Crystal & Symmetry & System & Method & Remark & Result & observed \\
\hline
HfGe & P21/m & - & DFT (LDA) & - & DOS within ~0.4 eV of E$_{F}$ 0.362 states/eV per atom & - \\
Ca$_{2}$MgO$_{3}$ & Immm & at 1.5 GPa & hybrid DFT (HSE06) & - & calculated min. direct gap 5.939 eV & - \\
ScAg$_{4}$Al & F$\bar{4}$3m & - & DFT (PBEsol) & - & polycrystalline shear modulus in the Voigt-Reuss-Hill approximation 43.27 GPa; E$_{VRH}$ 114.5 GPa; elastic stiffness c11 148.7 GPa; elastic stiffness c12 87.55 GPa; elastic stiffness c44 54.62 GPa; Poisson's ratio (Voigt–Reuss–Hill average) 0.323 & - \\
BaGa$_{2}$Al$_{4}$ & Cmmm & - & DFT (r2SCAN) & - & formation energy per atom -0.26 eV atom⁻¹ & - \\
InGa$_{2}$As$_{3}$ & P6$_{3}$mc & - & DFT (r2SCAN) & - & formation energy per atom -0.40 eV atom⁻¹ & - \\
Sr$_{6}$S$_{5}$Se & C2/m & +2.25% biaxial strain in the (001) plane, other dimensions held & hybrid DFT (HSE06) & - & calculated band gap 3.40 eV & - \\
Ta$_{4}$V$_{3}$ & P6/mmm & - & DFT (PBEsol) & - & elastic stiffness c33 345.6 GPa; elastic stiffness c44 67.37 GPa; Poisson's ratio (Voigt–Reuss–Hill average) 0.362; aggregate compressional wave velocity V$_{P}$ 4.693 km/s; transverse sound velocity v$_{t}$ of the polycrystalline aggregate 2.185 km/s; Debye temperature from elastic wave velocities 291.8 K & - \\
Pb$_{2}$GaNbO$_{6}$ & P4/mmm & - & DFT (r2SCAN) & doubtful & electron band mass 0.45 m₀ & - \\
NaHf$_{2}$N$_{3}$ & P$\bar{3}$m1 & +1% biaxial strain in the (0001) plane & BLYP & without LO-TO splitting & highest phonon wavenumber at q = 0 (without LO–TO splitting) 606 cm^-1 & - \\
osbornite (titanium mononitride) & - & - & DFT (PBEsol) & - & V/N 9.3 A^3/atom & volume = 9.51 Å³/atom (diffraction) \\
TiGeO4 & I-4m2 & -3.6% biaxial strain in the (110) plane & PBEsol+U & - & calculated min. direct gap 2.791 eV & - \\
HfZrZnIn & I4/mmm & - & DFT (PBEsol) & - & V/N 19.3 A^3/atom & - \\